DFT results

Crystal  Symmetry  Case  Functional  Average volume per atom [Å³ per atom]  measured
ZrSi  P63/mmc  -  LDA  19.6  ZrSi (Cmcm): volume = 17.49 Å³/atom (diffraction)
HgCdTe2  P-4m2  uniaxial strain ε = +1% along [100]  Stillinger-Weber (force field)  34.0  -
InSbNi2O6  R3  -  PBE+U  11.5  -
SiSn  R3m  -  PBE  27.9  -
NbTa2Ge6  C222  -  LDA  15.5  -
Sn3SSeTe  P3m1  -  PBEsol  26.9  -
KMgNiO6I  P312  +2.4% biaxial strain in the (0001) plane  CHGNet 0.3.0+D3(BJ) (machine-learned potential)  15.6  -
HfMgK2O4  C2/m  uniaxial strain ε = -2% along [001]  PET-OMat-S (machine-learned potential)  13.8  -
Sn3Si2C  I-4m2  -  SevenNet-l3i5 (machine-learned potential)  23.4  -
Al10Ga2Mn2Tc  Cm  -  PBE  15.0  -
CdGeNBi  P3m1  P = 2 GPa  PET-OMAD-S (machine-learned potential)  22.1  -
KBiZr2O6  P4/mmm  -  MACE-MPA-0 (machine-learned potential)  14.6  -
SnMgGe2N4  Cm  -  SevenNet-0 (machine-learned potential)  14.0  -
Mo3TaS8  Imm2  (010)-plane biaxial strain: +1.5%  rev-vdW-DF2  18.6  -
In2GeHfO7  Cm  -  PBEsol  14.0  -
zinc-blende SiGe  -  -  GFN1-xTB (tight binding)  23.1  -
Fe3Pt2Co3  P-4m2  -  PBE  12.6  -
La3FeAl2O9  P4/mmm  +2% biaxial strain in the (110) plane  PBEsol  11.1  -
Mo2SSe3  Imm2  +2% biaxial strain in the (010) plane  PET-OMAD-S+D3(BJ) (machine-learned potential)  18.6  -
NiNa2F4  Pbam  -  PBE+U  12.4  -
delta-CsPbI3  Pnma  -  MACE-MPA-0 (machine-learned potential)  48.7  volume = 47.46 Å³/atom (295 K, diffraction)
GaInO3  R32  (0001)-plane biaxial strain: +1%  PET-OMat-S (machine-learned potential)  11.8  unstrained GaInO3 (P63/mmc): volume = 11.42 Å³/atom (diffraction)
Th2S3-type Ti2O3  -  -  PBE  9.2  Ti2O3 (R-3c): volume = 10.44 Å³/atom (diffraction)
fluorite TiO2  Fm-3m  -  LDA  8.9  TiO2 (P42/mnm): volume = 10.39 Å³/atom (diffraction)